With r2SCAN, we obtain for NaPtRhO4 in Pnma a density of 8.51 g/cm³ and a cohesive energy of 4.42 eV/atom.
Calculations on Sr2AlO3I (001) in P4/nmm with band alignment in G0W0 (on r²SCAN's bands) yield an ionisation energy by G0W0 at the most stable face of 7.76 eV and an electron affinity by G0W0 at the most stable face of 2.57 eV.
Calculations on Cu3WAsSe3 in I-43m (no spin) with r2SCAN yield a volume of 21.9 Å³/atom.
Calculations on Y2MgGeO6 (010) in P21/c (against: Si) with band alignment (HSE06, as a correction to r²SCAN) yield a barrier for electrons from silicon by HSE06 of 3.28 eV, a barrier for holes from silicon by HSE06 of 2.30 eV and a limiting barrier from silicon by HSE06 of 2.30 eV.
Calculations on Ba2La(CO3)3F in P21/m with r2SCAN yield a density of 4.66 g/cm³, an energy above competing phases of -3 meV/atom and a cohesive energy of 6.22 eV/atom.
Calculations on interstitial H in stannite CZGS in I-42m with the study of a defect (r²SCAN, against HSE06's band edges) yield a defect's formation energy in mid-gap, under the growth that favours it of 1.86 eV.
With r2SCAN, we obtain for LaMg2Ni9 (01-15) in R-3m a surface energy of 1.78 J/m2.
Calculations on Gd2O2(CO3) in Pnma with r2SCAN yield a volume of 12.7 Å³/atom.
Calculations on Mg3AlV8O16 in P-4m2 with r2SCAN yield a bulk modulus of 185 GPa.
With RPBE, we obtain for Zr2Co3Ga (10-12) in P63/mmc an adsorption energy of whole N2 in RPBE of -0.73 eV.
With r2SCAN, we obtain for Ho2ScRu2Si3 in Amm2 a volume of 18.9 Å³/atom.
With r2SCAN, we obtain for In15Sn16SbO56 in R-3m a density of 7.15 g/cm³, an energy above competing phases of 105 meV/atom and a cohesive energy of 4.58 eV/atom.
Calculations on hexagonal close-packed zinc metal with r²SCAN+rVV10 yield a formation energy of 0.00 eV/atom.
Calculations on W8TcSi in P4/nmm with r2SCAN yield a volume of 15.4 Å³/atom.
Calculations on TcSi (210) in Pm-3m with r2SCAN yield a surface energy of 2.19 J/m2.
Calculations on Ac4TeSeS4 in P-3m1 with HSE06 yield a calculated least direct gap of 3.54 eV and a calculated band gap with spin-orbit coupling of 3.06 eV.
Calculations on interstitial H in InAl2Sb3 in Cmc21 with r²SCAN+rVV10, against HSE06's band edges yield a defect's donor level, below the conduction-band bottom of 0.96 eV, a defect's acceptor level, above the valence-band top of 0.39 eV, a defect's deepest level, from the nearer band edge of 0.39 eV and a formation energy of interstitial H⁺ at the valence-band top of 1.50 eV.
Calculations on magnesium selenide (MgSe) in I4/m with HSE06 yield a calculated band gap of 2.59 eV. Measurements on MgSe (zincblende, F-43m) find a band gap of 4.0 eV.
Calculations on InH2F5 in P21/m with HSE06+D3 yield a volume of 12.9 Å³/atom.
Calculations on BaZrOs3PtAl3 (001) in Pmmn with r2SCAN yield a surface energy of 0.21 J/m2.
With HSE06, we obtain for barium divanadate (Ba2V2O7) in P-1 (remark: without LO-TO splitting) a highest zone-center phonon of 961 cm-1.
With r²SCAN+rVV10, we obtain for ordered Mg0.8Cd0.2Te (210) in I-4 (atoms: as cut, against: water) a semilocal ionisation energy of 5.25 eV, a semilocal electron affinity of 2.58 eV, a margin for making hydrogen at pH 7 without a hybrid of 1.45 eV, a margin for making oxygen at pH 7 without a hybrid of -0.01 eV and a limiting margin for splitting neutral water without a hybrid of -0.01 eV.
With r²SCAN+rVV10, we obtain for rubidium metaborate (RbBO2) in Pnma a volume of 15.6 Å³/atom. Experiment gives RbBO2 (R-3c) a volume of 16.12 Å³/atom (293 K, diffraction).
Calculations on Li2Ni23O24 in P2/m with r²SCANh (remark: the magnetic order is undecided) yield a largest atomic moment of 1.66 μB, a magnetisation of 0.05 T and a lead of parallel spins over the best other order of -114 meV per magnetic atom.